BaLaCo2O6 [P4/mmm], +2% biaxial strain in the (001) plane, other dimensions held by PBEsol (remark: doubtful) => net spin moment 0.4 μB per atom [observed: unstrained Ba0.5La0.5CoO3 (P4/mmm): saturation moment per atom = 0.3 μB (5 K, SQUID magnetometry)]
lithium manganese copper oxide Li2MnCu2O4 [Cmcm] by r²SCAN => net spin moment 0.6 μB per atom